First-principles data

With PBEsol, we obtain for ScGaAl2N4 (space group P-42m) (at 10 GPa) a calculated direct gap Eg,dir of 3.568 eV.
Calculations on rhombohedral BaNi2P2O8 (space group R-3) with vdW-DF-cx yield a max. atomic spin moment ms of 1.546 μ_B. Measurements on it find an ordered moment of 2 μB (for Ni, 4.2 K, neutron diffraction).
With PBEsol, we obtain for orthorhombic SrSc2HfO6 (space group Pmc21) a volume per atom of 12 Å³/atom.
With HSE06, we obtain for wurtzite InN a calculated direct gap Eg,dir of 0.554 eV. Experimentally, it has a band gap of 0.7 eV (wurtzite, 298 K, approximate).
Calculations on monoclinic Cd6SSe2Te3 (space group C2/m) with PBEsol yield a DOS near EF (about ±0.4 eV) of 0.260 states/eV per atom.
With LDA, we obtain for a sheet of TlBr (remark: without LO-TO splitting) a highest optical phonon frequency at Γ of 120 cm^-1.
Calculations on orthorhombic TiSO5 (space group Pnma) (+2% uniaxial deformation along [010]) with rSCAN yield an E_strained − E_unstrained of 1.922 meV per atom and a σ_uniaxial (tensile > 0) of 2.588 GPa.
With RPBE, we obtain for h-BN a calculated energy band gap of 3.6 eV. As measured, it has a band gap of 5.8 eV (hexagonal, 298 K).
With PBEsol, we obtain for tetragonal ordered Sc0.5In0.5N (space group P4/mmm) a volume per atom of 12 Å³/atom.
With vdW-DF-cx, we obtain for rhombohedral CoNiSi4 (space group R-3m) (-2.4% uniaxial deformation along [0001]) a DOS near EF (about ±0.4 eV) of 0.217 states/eV per atom.
With LDA, we obtain for cubic Pd3Au (space group Pm-3m) (using the Cu3Au cell parameters) a ⟨vF⟩ of 3.618 10⁵ m/s.
Calculations on trigonal HfTiNbN3 (space group P-3m1) (P-3m1 configuration, 0% heteroatomic pairs) with PET-OMat-S (machine-learned potential) yield a heat of formation of -1.5 eV/atom.
Calculations on monoclinic SnCSi2O8 (space group C2) with PBE yield an electron effective mass of 0.68 m0.
With MACE-MPA-0 (machine-learned potential), we obtain for monoclinic Zr2CN (space group C2/m) a volume per atom of 13 Å³/atom.
Calculations on orthorhombic CoCrO4 (space group Cmcm) (ε_biax = +2.4% in the (010) plane) with MACE-MPA-0 (machine-learned potential) yield an E_strained − E_unstrained of 5.885 meV per atom and an avg. in-plane stress (+ = tension) of 2.859 GPa.
With r²SCAN+D3(BJ), we obtain for Se (space group P3121) (-0.75% biaxial strain in the (0001) plane) (remark: doubtful: it relaxed to a cell whose proportions differ from the given one's by over 8%) an E_strained − E_unstrained of 0.323 meV per atom and an avg. in-plane stress (+ = tension) of -0.158 GPa.
With PET-MAD-S 1.6+D3(BJ) (machine-learned potential), we obtain for vacancy-ordered double perovskite Cs2PdBr6 (space group Fm-3m) a volume per atom of 33 Å³/atom.
With PET-OMat-S (machine-learned potential), we obtain for cubic SrVO3 (space group Pm-3m) a volume per atom of 12 Å³/atom. Experimentally, it has a volume of 11.32 Å³/atom (diffraction).
With PBE, we obtain for cubic VO2 (space group Fm-3m) (remark: without LO-TO splitting) a highest optical phonon frequency at Γ of 546 cm^-1. Experiment gives VO2 (low-temperature phase, P21/c) a highest zone-centre phonon of 710 cm⁻¹ (infrared-active, E perpendicular to a_m, infrared spectroscopy).
Calculations on tetragonal ordered Ta0.8Nb0.2C (space group I4/mmm) with PET-OMat-S (machine-learned potential) yield a heat of formation of -0.6 eV/atom.
Calculations on trigonal Bi2SbTe3 (space group P-3m1) with PET-OMat-S (machine-learned potential) yield a heat of formation of 0.0 eV/atom.
With PBEsol, we obtain for cubic ordered NaBr0.75Cl0.25 (space group Pm-3m) an electron effective mass of 0.32 m0.
Calculations on triclinic PbC2O4 (space group P-1) with rev-vdW-DF2 yield a calculated direct gap Eg,dir of 2.716 eV.
Calculations on fcc Pt (ε_biax = +1.2% in the (111) plane) with PBE+SOC yield a DOS at EF of 1.562 states/eV per atom and a ⟨vF⟩ of 3.951 10⁵ m/s.
With HSE06, we obtain for a 2D slab of WHfS3Se a calculated energy band gap of 0.0 eV.
Calculations on tetragonal TaS4 (space group P4/mcc) with PET-OMat-S (machine-learned potential) yield a volume per atom of 19 Å³/atom.
Calculations on tetragonal Li3Cr2Zn3 (space group P4mm) (ε_biax = +0.5% in the (001) plane) with LDA yield a net magnetization of 0.9 μB/atom.
Calculations on Fe2Pt2Co3 (space group I4/mmm) (+1.5% biaxial strain in the (100) plane) with PBE yield a volume per atom of 13 Å³/atom.
Calculations on cubic Pt2MnGa (space group Fm-3m) (using the Co2MnGa cell parameters) with PBE yield a net magnetization of 0.9 μB/atom.
With revTPSS, we obtain for Sn5Ge4Si (space group Cm) a volume per atom of 28 Å³/atom.
Calculations on cubic ZrO2 with SevenNet-l3i5 (machine-learned potential) yield a heat of formation of -3.3 eV/atom. Experimentally, ZrO2 (phase not stated) has a formation enthalpy of -1090 kJ/mol (298 K).
With HSE06@PBE, we obtain for monoclinic ordered YTa0.5Nb0.5O4 (space group C2) a calculated direct gap Eg,dir of 5.861 eV.